* CoGe$_2$Zr in P4/nmm: r2SCAN+rVV10 volume 15.8 Å³/atom
* CuTl2PS2 in I-4m2: DFT (r2SCAN) volume 24.1 Å³/atom
* Pt3Pd in I4/mmm: DFT (r2SCAN) volume 15.2 Å³/atom
* STeW in R3m: r2SCAN+rVV10 volume 21.6 Å³/atom
* SrSeO$_4$ (strontium selenate) in I4$_1$/a, -2.25% biaxial strain in the (001) plane: PET-MAD-S 1.6 (machine-learned potential) volume 13.5 Å³/atom [expt.: unstrained SrSeO4 (P21/c): volume 14.52 Å³/atom (diffraction)]
* AlP in P42/mnm, +3% biaxial strain in the (100) plane: SG4 volume 21.5 Å³/atom
* Heusler TaRu2Al in Fm-3m: MACE-MPA-0 (machine-learned potential) volume 14.8 Å³/atom
* V4CuGa in Cmmm: MACE-MPA-0 (machine-learned potential) volume 13.6 Å³/atom
* Pt2PdGa in P4/mmm: AM05 volume 14.6 Å³/atom
* HgTe (mercury telluride) in P4$_2$/mnm: hybrid DFT (HSE06) volume 37.5 Å³/atom [expt.: HgTe (F-43m): volume 33.50 Å³/atom (diffraction)]
* CdO (cadmium oxide) in P6$_3$mc: hybrid DFT (HSE06) volume 16.3 Å³/atom [expt.: CdO (Fm-3m): volume 12.95 Å³/atom (diffraction)]
* HfTa$_4$ in C2/m: hybrid DFT (HSE06) volume 18.9 Å³/atom
* Al$_2$Co$_2$Si in C2/m: HSE12 volume 12.4 Å³/atom
* Ir$_5$Mo in Cmmm, at 12 GPa: DFT-PBEsol volume 13.8 Å³/atom
* NbPt$_2$ in I4/mmm: MACE-MPA-0 (machine-learned potential) volume 16.7 Å³/atom [expt.: NbPt2 (Immm): volume 15.60 Å³/atom (diffraction)]
* As$_4$GeHg$_2$Si in I$\bar{4}$, +2% uniaxial strain along [001]: optB88-vdW volume 25.8 Å³/atom